{"compound": "AlB5As6", "space_group": "Amm2", "method": "GFN1-xTB (tight binding)", "atomic volume [Å³ per atom]": 18}
{"compound": "alpha-PbO2-type stannic oxide", "space_group": "Pbcn, no. 60", "method": "PBE", "crystal density [g cm⁻³]": 6.764, "average nearest-neighbor distance [Å]": 2.064, "a-axis length [Å]": 4.789, "b lattice parameter [Å]": 5.825, "lattice parameter c [Å]": 5.305, "avg. NN distance at the Sn site (7 neighbors) [Å]": 2.265, "measured": "a = 4.714, b = 5.727, c = 5.214 Å (powder, X-ray diffraction, on the paper's own axes); SnO2 (phase not stated): density 6950 kg/m³ (tetragonal)"}